DFT results

r²SCAN+rVV10 predicts that Pb2TiO6 [P42/mnm] has a calculated E$_{g}$ of 1.4 eV.
In experiments on BPO4 (P3121), the volume is 9.48 Å³/atom (diffraction). r²SCAN0 gives quartz-type BPO$_{4}$ a V/N of 9 Å³/atom.
r2SCAN predicts that Co$_{2}$Fe$_{3}$Y (11$\bar{2}$0) [P6/mmm, hexagonal] has a γ$_{surf}$ of 2.0 J/m².
r²SCAN+rVV10 gives BiGeRuO7 [C2221] a V/N of 13 Å³/atom.
r2SCAN gives AlNi$_{5}$P (113) [P4/mmm, tetragonal] (no spin) an electron work function of 4.9 eV.
r2SCAN predicts that ScLaSiO$_{5}$ [P$\bar{1}$, triclinic] has a calculated E$_{g}$ of 5.1 eV.
HSE06, with r²SCAN's spin-orbit correction and a shift set by hand gives Zn$_{3}$TeSe$_{2}$ [I$\bar{4}$m2, tetragonal] (light: lamp, lifetime: 1, gap: HSE06, bands: semilocal, shift: -0.15) (remark: with an input set by hand) a calculated cell absorber E$_{g}$ of 1.75 eV.
Measurements on Pd3Co (phase not stated) find a saturation moment per atom of 0.85 μB (extrapolated to 0 K and infinite field, magnetic induction). r2SCAN gives Pd$_{3}$Co [P$\bar{6}$m2, hexagonal] a net magnetic moment μ of 0.8 μ_B/atom.